At the PET-MAD-S 1.6 (machine-learned potential) level, the (0 1 0) face of PtSc2Sn (P21/m) (8.8 Å thick layer) shows a surface energy σ of 1.39 J/m2.
According to HSE06, the (11-20) surface of YInSe3 (R3c) (3.5 Å film) has a computed minimum direct band gap of 1.714 eV.
At the HSE06 level, the (0 0 1) face of BaMgO2 (Pnma) (18.0 Å thick layer) shows a valence band maximum below the vacuum level of 5.69 eV.
According to r2SCAN, the O_N defect in BCaNRu (P4/nmm) (1 of 8 replaced) has a D(E) averaged from about 0.4 eV below to about 0.4 eV above EF of 0.454 states/eV per atom.
At the AM05 level, the (0 0 1) face of AsHfRh (Pnma) (11.3 Å thick layer) shows a work function of 3.64 eV.
According to HSE06, the V_B^{0} defect (next to 2 As and 2 P) in As2B4PSb (Pmm2) (64-site supercell) has a computed max. energy gap near EF of 0.923 eV and a computed E_LUMO − E_HOMO of 0.000 eV.
At the r²SCAN+D3(BJ) level, Zr substituting for Ta in Ta2W2O11 (R-3m) (1 in 4) shows a lattice parameter a of 5.686 Å, a c of 25.42 Å, an average distance from the dopant site to its 6 nearest neighbors of 2.066 Å and a ΔV/V (per-atom volumes) of 2.430 %.
At the HSE06 level, CSi7 (C2/m) shows a D(E) averaged from about 0.2 eV below to about 0.2 eV above EF of 0.299 states/eV per atom.
According to r2SCAN, the V_Al^{0} defect (next to 6 Al and 6 Ta) in AlCCrTa (P-6m2) (32-site supercell) (remark: doubtful) has a net spin magnetic moment per cell of 12.54 μB.
At the HSE06 level, the Br_C defect (next to 6 Zr) in Al4C5Zr2 (C2/m) (1 of 15 replaced) shows a D(E) averaged from about 0.4 eV below to about 0.4 eV above EF of 0.119 states/eV per atom.
At the HISS+SOC level, the (1 1 0) face of CaLaS2 (P4/mmm) (17.2 Å thick layer) shows a computed band gap of 0.00 eV.
According to PBEsol, AgGaMg2Se4 (I-42m) has a directionally averaged hole effective mass (harmonic mean) of 0.408 m_0, a max. Γ phonon freq. (computed cell) of 281.7 1/cm and a median of the optical transition energies of 5.212 eV.
At the HSE06 level, ordered In0.5Ga1.5AlN2P (C2) shows a computed band gap of 0.63 eV.
At the HSE06 level, La4Si3 (I-43d) shows a D(E) averaged from about 0.4 eV below to about 0.4 eV above EF of 0.322 states/eV per atom.
According to r2SCAN, CrAl (Pnma) has a largest atomic spin magnetic moment of 0.000 μB.
At the r2SCAN level, GeO4Rh (Cmmm) shows a computed band gap of 0.00 eV.
According to LDA, a sheet of SnSe (P21/m) (4 layers) (remark: doubtful: the cells may differ in a second way, such as a distortion that only some of them made, so their differences needn't come from the stated change) has a valence band maximum below the vacuum level of 4.49 eV. Experimentally, SnSe (orthorhombic (GeS-type, Pnma)) has an ionisation energy of 4.92 eV ((100) face, XPS secondary cut-off).
At the PBEsol level, Pb4Cd3SeTe6 (C2/m) shows a modulus of rigidity (Hill average) of 22.08 GPa, an E_Hill of 57.71 GPa and a Poisson's ratio (Hill) of 0.307.
At the BLYP level, the (010) surface of RhNiCu2 (C2/m) (7.7 Å film) shows a work function of 4.07 eV.
According to HSE06, the Nb_W defect in AgW3 (Pm-3m) (1 of 24 replaced) has a D(E) averaged from about 0.4 eV below to about 0.4 eV above EF of 0.462 states/eV per atom.
At the r²SCAN+rVV10 level, the (10-10) face of AgPd5Sn3 (P63/mcm) (13.7 Å thick layer) (remark: doubtful) shows a D(E) averaged from about 0.2 eV below to about 0.2 eV above EF of 0.371 states/eV per atom.
According to SevenNet-l3i5 (machine-learned potential), the (1 1 0) face of ordered TaW0.2Mo0.8 (P4/mmm) (4.5 Å thick layer) has a surface energy σ of 2.26 J/m2.
At the r²SCAN+SOC level, the (11-20) face of C2InSnTi4 (P-6m2) (4.7 Å thick layer) shows a computed band gap of 0.00 eV.
According to MACE-MPA-0 (machine-learned potential), the Sn_Al defect in AlNb5 (C2/m) (1 of 4 replaced) has an energy of substitution of 0.18 eV.